First-principles data

Sn3In (space group Fm-3m), uniaxial strain ε = +1.6% along [111] by PW91 -> DOS within ~0.2 eV of EF 0.580 states/eV per atom
Al (space group Fm-3m) by r²SCAN -> DOS within ~0.2 eV of EF 0.357 states/eV per atom, Fermi velocity averaged over the Fermi surface 15.30 10⁵ m/s, Hill-averaged shear modulus GH 43.99 GPa, Hill-averaged Young's modulus 113.9 GPa, elastic constant C11 143.8 GPa, elastic constant C12 67.13 GPa [lab value: shear modulus = 26.1 GPa (293 K), Young's modulus = 70 GPa (bulk), C11 = 108.2 GPa (fcc), C12 = 61.3 GPa (fcc)]
α-Ti (space group P63/mmc) by GGA-PBE -> DOS within ~0.2 eV of EF 1.044 states/eV per atom, Fermi velocity averaged over the Fermi surface 2.790 10⁵ m/s
LaAuH4 (space group Cmmm), at a pressure of 4.5 GPa by GGA-PBEsol -> DOS within ~0.2 eV of EF 0.096 states/eV per atom
AgNiRu2 (space group R-3m), constrained to the Ru2NiCu lattice by GGA-PBEsol -> DOS within ~0.2 eV of EF 1.165 states/eV per atom, Fermi velocity averaged over the Fermi surface 3.421 10⁵ m/s, unscreened plasma energy averaged over polarisation directions 6.766 eV, basal-plane Drude plasma energy ħω_p 7.506 eV, Drude plasma energy ħω_p along the c axis 4.967 eV, product of resistivity and electron mean free path, averaged over directions 5.503 10⁻¹⁶ Ω m²
Sr2FeNiO6 (space group Fm-3m) by DFT-LDA -> DOS within ~0.2 eV of EF 0.492 states/eV per atom, spin polarization P close to the Fermi level -58.35 %, highest spin moment of any atom 2.493 μB
SbIn (space group Pm-3m), constrained to the RhIn lattice by r²SCAN -> DOS within ~0.2 eV of EF 0.378 states/eV per atom, Fermi velocity averaged over the Fermi surface 17.08 10⁵ m/s
GaCuPt (space group F-43m), constrained to the PtCuAl lattice by GGA-PBE -> DOS within ~0.2 eV of EF 0.429 states/eV per atom, Fermi velocity averaged over the Fermi surface 8.890 10⁵ m/s
AlCuAsI (space group R3m), constrained to the CuAlAsBr lattice by PBE+D3 -> DOS within ~0.2 eV of EF 0.337 states/eV per atom, Fermi velocity averaged over the Fermi surface 7.844 10⁵ m/s
half-Heusler MnCuSb by WC (remark: not the ground state) -> DOS within ~0.2 eV of EF 0.477 states/eV per atom, Fermi velocity averaged over the Fermi surface 5.687 10⁵ m/s, spin polarization P close to the Fermi level -30.00 %, highest spin moment of any atom 3.840 μB [lab value: ordered moment = 3.9 μB (cubic, for Mn, 4.2 K)]
ZrS (space group P4/nmm), +1% biaxial strain in the (100) plane by LDA (VWN) -> DOS within ~0.2 eV of EF 0.667 states/eV per atom, Fermi velocity averaged over the Fermi surface 4.837 10⁵ m/s
CuMg3O4 (space group C2/m) by GGA-PBE -> DOS within ~0.2 eV of EF 0.320 states/eV per atom, spin polarization P close to the Fermi level -99.71 %, highest spin moment of any atom 0.591 μB
PbMgIn2 (space group P63/mmc), constrained to the Na2MgPb lattice by GGA-PBE (remark: doubtful: the k-mesh, or the interpolation on it, may be too coarse) -> DOS within ~0.2 eV of EF 0.387 states/eV per atom
V3Se4, atomically thin sheet by PW91 -> DOS within ~0.2 eV of EF 1.012 states/eV per atom, spin polarization P close to the Fermi level 76.88 %, highest spin moment of any atom 2.090 μB
CoCu3Al3 (space group Imm2), +2.25% biaxial strain in the (100) plane, other dimensions held by GGA-PBEsol -> DOS within ~0.2 eV of EF 0.401 states/eV per atom, elastic strain energy 10.37 meV per atom
Ni2Pd2GeSi3 (space group Pm) by GGA-PBE -> DOS within ~0.2 eV of EF 0.299 states/eV per atom
Sc4GeAlC2 (space group P-6m2) by rev-vdW-DF2 -> DOS within ~0.2 eV of EF 0.409 states/eV per atom
ScGaAl2As4 (space group I4/mmm) by r²SCAN -> DOS within ~0.2 eV of EF 0.331 states/eV per atom
Sr2HfRuO6 (space group I4/m) by revPBE -> DOS within ~0.2 eV of EF 0.281 states/eV per atom, spin polarization P close to the Fermi level -99.02 %, highest spin moment of any atom 1.345 μB
MoTiZrSi6 (space group P2) by TPSS -> DOS within ~0.2 eV of EF 0.265 states/eV per atom
ZnPbSe2 (space group I4/mcm), constrained to the PbZnTe2 lattice by r²SCAN (remark: doubtful) -> DOS within ~0.2 eV of EF 0.068 states/eV per atom
WTiCN (space group R3m) by GGA-PBE -> DOS within ~0.2 eV of EF 0.344 states/eV per atom, Fermi velocity averaged over the Fermi surface 6.099 10⁵ m/s
Co3Mo3Ta2 (space group Amm2) by GGA-PBEsol -> DOS within ~0.2 eV of EF 1.276 states/eV per atom
InGa3N3Sb (space group P3m1) by SCAN -> DOS within ~0.2 eV of EF 0.141 states/eV per atom
Pt2LaSi2 (space group P4/nmm), shear strain of +3.6% between the [001] and [110] directions by GGA-PBE -> DOS within ~0.2 eV of EF 0.523 states/eV per atom, elastic strain energy 5.198 meV per atom, shear stress τ 2.536 GPa
Zn2CrGe2 (space group Imm2) by GGA-PBEsol -> DOS within ~0.2 eV of EF 0.346 states/eV per atom, spin polarization P close to the Fermi level -29.23 %, highest spin moment of any atom 1.860 μB
Au5Ag3 (space group I4/mmm) by GGA-PBEsol (remark: doubtful: the k-mesh, or the interpolation on it, may be too coarse) -> DOS within ~0.2 eV of EF 0.282 states/eV per atom
NiTaSi (space group F-43m) by GGA-PBE -> DOS within ~0.2 eV of EF 0.739 states/eV per atom, Fermi velocity averaged over the Fermi surface 3.775 10⁵ m/s
NiPt (space group R-3m) by DFT-LDA -> DOS within ~0.2 eV of EF 1.586 states/eV per atom, Fermi velocity averaged over the Fermi surface 3.248 10⁵ m/s, spin polarization P close to the Fermi level -53.49 %, highest spin moment of any atom 0.694 μB [lab value: Ni0.5Pt0.5 (alloy, Fm-3m): ordered moment = 0.28 μB (for Ni, magnetic diffuse neutron scattering)]
LiAgGa2 (space group Fm-3m) by vdW-DF2 -> DOS within ~0.2 eV of EF 0.353 states/eV per atom, Fermi velocity averaged over the Fermi surface 11.46 10⁵ m/s, elastic constant C11 31.74 GPa, elastic constant C12 35.10 GPa, elastic constant C44 12.54 GPa
WTaTe4, atomically thin sheet by r²SCAN -> DOS within ~0.2 eV of EF 0.573 states/eV per atom
FeNi (space group P4/mmm), on the lattice of FePd by GGA-PBEsol -> DOS within ~0.2 eV of EF 0.854 states/eV per atom, Fermi velocity averaged over the Fermi surface 3.746 10⁵ m/s, spin polarization P close to the Fermi level -56.36 %, highest spin moment of any atom 2.845 μB [lab value: unstrained Fe0.5Ni0.5 (alloy, Fm-3m): ordered moment = 2.54 μB (single crystal, for Fe, 300 K, disordered, neutron scattering)]